jalpaite (Ag$_{3}$CuS$_{2}$) by r²SCAN+D3 → a-axis lattice constant 8.133 Å, c lattice constant 12.705 Å; vs experimental value: a = 8.663, c = 11.743 Å (jalpaite)
hexagonal thallium metal (P6$_{3}$/mmc) by vdW-DF-cx → B$_{0}$ 36 GPa; vs experimental value: bulk modulus = 35.9 GPa (298 K, isothermal)
orthorhombic calcium dichloride (Pnnm) by PBE+D3 → a-axis lattice constant 6.148 Å, length of lattice vector b 6.453 Å, c lattice constant 4.133 Å; vs experimental value: a = 6.261, b = 6.429, c = 4.167 Å (298 K, X-ray powder diffraction, on the paper's own axes)
CsOs2O6 (Fd-3m) by vdW-DF2 → spin moment per Os atom 0.00 μB
farringtonite tribasic magnesium phosphate (P2$_{1}$/c) by LAK → atomic volume 12.1 Å³ per atom; vs experimental value: volume = 12.24 Å³/atom (296 K, diffraction)
cubic GdRh$_{2}$ (Fd$\bar{3}$m) by vdW-DF3-opt2 → atomic volume 17.6 Å³ per atom
zircon erbium vanadate by vdW-DF-cx → B$_{0}$ 145 GPa; vs experimental value: bulk modulus = 134 GPa (single crystal, single-crystal XRD in helium)
orthorhombic bismuth zinc oxyborate (Pba2) by r²SCANh → calculated minimum direct energy gap 3.88 eV
bromargyrite (silver(I) bromide) by r²SCAN+rVV10 → B$_{0}$ 50 GPa; vs experimental value: bulk modulus = 40.6 GPa (rock salt, single crystal, from stiffness constants)
orthorhombic strontium bismuth niobium oxide by GGA-PBE → a-axis lattice constant 25.343 Å, length of lattice vector b 5.624 Å; vs experimental value: a = 25, b = 5.506, c = 5.506 Å (diffraction, on the paper's own axes)
Mn2O3 (Pbca) by revTPSS (remark: in its own antiferromagnetic order) → net spin moment 0.00 μB/atom
L12 TaRh$_{3}$ (Pm$\bar{3}$m) by revTPSS → a-axis lattice constant 3.848 Å; vs experimental value: a = 3.86 Å
skutterudite iridium triantimonide by BLYP → atomic volume 27.5 Å³ per atom; vs experimental value: volume = 24.76 Å³/atom (diffraction)
chalcopyrite CuInS2 (I-42d), on the r2SCAN structure by HISS → calculated minimum direct energy gap 1.69 eV; vs experimental value: band gap = 1.5 eV (chalcopyrite, 298 K)
sigma-phase Ta$_{2}$Al by rVV10 → formation energy -0.24 eV atom⁻¹; vs experimental value: formation enthalpy = -34.2 kJ/mol (298 K, Knudsen effusion mass spectrometry)
cubic tetraiodosilane (Pa$\bar{3}$) by SCAN → formation energy -0.38 eV atom⁻¹; vs experimental value: formation enthalpy = -45.3 kcal/mol (298 K)
AsSeI (P21/c) by r²SCANh → calculated band-gap energy 2.36 eV
orthorhombic Ba$_{2}$BiInS$_{5}$ (Cmc2$_{1}$) by HSE06, corrected for spin-orbit coupling → calculated band-gap energy 2.08 eV; vs experimental value: band gap = 1.55 eV (UV-vis-NIR optical absorption)
triclinic NaYbP$_{2}$S$_{6}$ (P$\bar{1}$) by vdW-DF-cx → calculated band-gap energy 0.00 eV
orthorhombic chromium(III) oxide chloride (Pmmn) by r²SCANh → atomic volume 16.4 Å³ per atom
EuPO4 (P21/c) by vdW-DF-cx → atomic volume 11.9 Å³ per atom; vs experimental value: volume = 11.73 Å³/atom (diffraction)
LiI (Fm-3m) by PBE+D3 → calculated minimum direct energy gap 4.59 eV; vs experimental value: band gap = 5.9 eV
perovskite neodymium scandium oxide by HSE06+D3 → C$_{33}$ 308 GPa, C$_{44}$ 95.1 GPa, C$_{66}$ 114 GPa
L21 Co$_{2}$MnSn by r²SCAN → formation energy -0.13 eV atom⁻¹; vs experimental value: formation enthalpy = -62.41 kJ/mol (powder, 298 K, high-temperature direct synthesis calorimetry)
cubic BZO (Pm$\bar{3}$m) by B3LYP → low-frequency dielectric constant 59.2; vs experimental value: static permittivity = 39
α-manganese monoarsenide (P6$_{3}$/mmc) by PET-OMat (a learned potential that was trained on PBE), at its own relaxed structure and not DFT's → atomic volume 16.0 Å³ per atom; vs experimental value: MnAs (Pnma): volume = 16.73 Å³/atom (diffraction)
rhombohedral silver tantalate (R3c) by BLYP → a-axis lattice constant 5.636 Å, c lattice constant 14.084 Å; vs experimental value: a = 5.528, c = 13.716 Å (diffraction)
danburite (CaSi$_{2}$B$_{2}$O$_{8}$) by HSE06 → calculated band-gap energy 7.65 eV
monoclinic zinc hexathiohypodiphosphate (C2/m) by HSE06 → calculated band-gap energy 3.19 eV; vs experimental value: optical gap = 3.3 eV (taking the gap as direct, at room temperature, from a Tauc plot of absorption, on a single crystal)
EuWO4 (I41/a) by RPBE → electronic dielectric constant 7.72; vs experimental value: electronic permittivity = 3.24 (scheelite type)
hcp thulium by r²SCAN (remark: 4f moments left out) → net spin moment 0.59 μB/atom; vs experimental value: saturation moment per atom = 7.14 μB (low-temperature saturation magnetization)
monoclinic tetraboron carbide (Cm) by optB86b-vdW → P-wave velocity 14.1 km/s, transverse sound speed c$_{T}$ 8.84 km/s, T$_{D}$ 1490 K; vs experimental value: B4C (R-3m): longitudinal speed of sound = 13.7 km/s (ceramic), transverse speed of sound = 8.7 km/s (ceramic); B4C (rhombohedral, R-3m): Debye temperature = 1300 K